Computed values

Compound; Symmetry; Case; Method; Remark; Result; measured
CsCl-type zirconium cobalt; -; -; DFT-LDA; -; net magnetization 0.09 μ_B/atom; -
Cu2AsF; P-4m2; -; PET-MAD-S 1.6 (machine-learned potential); -; average volume per atom 15.2 Å3/atom; -
SnSiS; P4/nmm; -; r²SCAN; -; average volume per atom 21.1 Å3/atom; -
PtNiSi2; Pmn21; -2.4% biaxial strain in the (001) plane; DFT-LDA; doubtful; strain energy E_s 15.21 meV atom⁻¹; -
hexagonal tripotassium antimonide; -; at 4.5 GPa; PET-OMAD-S (machine-learned potential); -; average volume per atom 33.1 Å3/atom; K3Sb (P63/mmc) at ambient pressure: volume = 42.02 Å³/atom (diffraction)
Cd2SeS; #115; under biaxial strain of +1.5% in the (001) plane; GGA-PBE; without LO-TO splitting; highest phonon wavenumber at q = 0 (without LO–TO splitting) 232 1/cm; -
GeSi11; #25; +2% [010] uniaxial strain; GGA-PBEsol; -; "distance from germanium to the furthest atom in its first coordination sphere 2.421 Å; mean lateral strain ε_lat -0.450 %"; -
tungsten triselenide (WSe3); #191; -; GGA-PBE; -; near-Fermi-level density of states (DOS, window half-width ≈ 0.4 eV) 0.754 states/eV per atom; -